DFT results

Task: estimate the r2SCAN result for TaNbW2 (Immm).
Answer: net magnetization 0.00 μB/atom

Q: What does r2SCAN give for AlGd2Ge6 (No. 12)?
A: The net magnetization is 0.00 μB/atom.

Task: estimate the HSE06 result for defect chalcopyrite Al2HgTe4.
Answer: calculated smallest direct gap 1.93 eV, calculated band-gap energy (incl. SOC) 1.64 eV, ρ_calc 5.52 g/cm^3 and energy relative to competing phases -19 meV/atom
Experiment gives Al2HgTe4 (I-4) a density of 5.81 g/cm³ (defect chalcopyrite, structure assignment marked uncertain).

Q: What does r2SCAN give for Laves phase Fe3GeU2 (No. 194)?
A: The formation enthalpy is -0.15 eV/atom.

Q: What does r2SCAN give for the (101) face of MgPd6Sb (No. 123)?
A: The E_surf is 1.38 J/m².

Q: What does r2SCAN give for GaNi2S3 (No. 9)?
A: The elongation of the equilibrium morphology is 1.02, the flatness of the Wulff construction is 1.09, the Wulff area fraction of the main facet family is 30 %, the surface energy weighted by Wulff facet area fractions is 0.57 J/m², the E_form (5 nm NP) is -0.483 eV/atom and the equilibrium morphology sphericity is 0.92.

Task: estimate the r2SCAN result for AgAl3La2 (No. 166).
Answer: mean atomic volume 22.3 A^3/atom

Q: What does r2SCAN give for Zr8NbV15O56 (R3)?
A: The mean atomic volume is 17.8 A^3/atom.

Q: What does r2SCAN+rVV10 give for MnNi2Te3 (No. 11)?
A: The formation enthalpy is -0.27 eV/atom.

Task: estimate the r2SCAN result for K4O5Te (No. 79).
Answer: mean atomic volume 17.8 A^3/atom

Q: What does r2SCAN+rVV10 give for Se2Ta2Te (No. 11)?
A: The elongation of the equilibrium morphology is 1.02, the flatness of the Wulff construction is 2.06, the Wulff area fraction of the main facet family is 49 %, the surface energy weighted by Wulff facet area fractions is 0.596 J/m², the E_form (5 nm NP) is -0.609 eV/atom and the equilibrium morphology sphericity is 0.80.

Q: What does r2SCAN give for Co3Mn2Si (No. 194) (elements: metals)?
A: The minimum swap energy ΔE_swap over pairs of unlike atoms is 0.11 eV.

Q: What does HSE06+D3 give for BK2NaP2 (No. 12)?
A: The formation enthalpy is -0.46 eV/atom.

Q: What does HSE06 give for GdO4V2 (No. 74)?
A: The net magnetization is 1.00 μB/atom.

Q: What does r2SCAN+rVV10 give for Va_S^{0} in Ba2S8Zr3 (No. 12)?
A: The change in total supercell magnetisation on introducing a vacancy is 1.92 μB.

Q: What does r2SCAN+rVV10 give for Cd2InPt (No. 136)?
A: The mean atomic volume is 22.4 A^3/atom.

Task: estimate the r2SCAN+rVV10 result for the (100) face of BaLi2O7Ta2 (No. 139).
Answer: E_surf 1.12 J/m²

Q: What does r2SCAN+rVV10 give for RhScSi (No. 62)?
A: The formation enthalpy is -1.18 eV/atom.

Q: What does the study of a defect (r2SCAN+rVV10, along one configuration coordinate) give for Ge_Se in ordered Mg0.8Cd0.2Se (No. 156)?
A: The Huang-Rhys factor of the defect is 138.3.

Q: What does RPBE give for the (101) surface of Ag2Al2TeSe3 (C2) (remark: relaxed again to a volume 8% larger than its try's)?
A: The DFT-RPBE adsorption energy E_ads of H is 0.22 eV.

Q: What does r2SCAN give for the (03-1) face of Nb5Ta4Ti2 (No. 2)?
A: The E_surf is 2.29 J/m².

Task: estimate the r2SCAN result for titanium orthosilicate (No. 216).
Answer: energy of the self-trapped electron level below the conduction band edge 1.84 eV, EST (electron) 0.82 eV and electron self-trapping energy at a metal or metalloid site 0.82 eV

Q: What does r2SCAN give for RaNb2O6 (Pbam)?
A: The mean atomic volume is 14.3 A^3/atom.

Q: What does r2SCAN+rVV10 give for the (013) surface of La3CuSn2 (Pnma)?
A: The WF is 3.34 eV.

Q: What does r2SCAN+rVV10 give for As3SeZr2 (No. 99)?
A: The elongation of the equilibrium morphology is 1, the flatness of the Wulff construction is 1.2, the surface energy weighted by Wulff facet area fractions is 0.92 J/m², the E_form (5 nm NP) is -0.965 eV/atom and the equilibrium morphology sphericity is 0.88.

Task: estimate the HSE06 result for AgInW2O8 (P2/c).
Answer: calculated smallest direct gap 3.59 eV
In the lab, AgInW2O8 (P2/c) shows a band gap of 3.12 eV (nanostructure, UV-vis diffuse reflectance).

Task: estimate the r2SCAN result for ThCu2Si2 (I4/mmm).
Answer: shear modulus G 79 GPa and Young's modulus 199 GPa

Task: estimate the r2SCAN+rVV10 result for the (11-2) face of ordered HgI1.5Br0.5 (No. 8).
Answer: E_surf 0.16 J/m²

Q: What does r2SCAN+rVV10 give for Ge3S4Sr (No. 6)?
A: The mean atomic volume is 21.9 A^3/atom.

Task: estimate the HSEsol result for Ag16Ca7MgTe16 (No. 164).
Answer: formation enthalpy -0.78 eV/atom

Q: What does r2SCAN+rVV10 give for Ag16AuIn15Se8Te24 (No. 1) (remark: the magnetic order is undecided)?
A: The net magnetization is 0.02 μB/atom.

Task: estimate the r2SCAN result for the (121) face of OsTaZr (No. 74).
Answer: E_surf 2.72 J/m²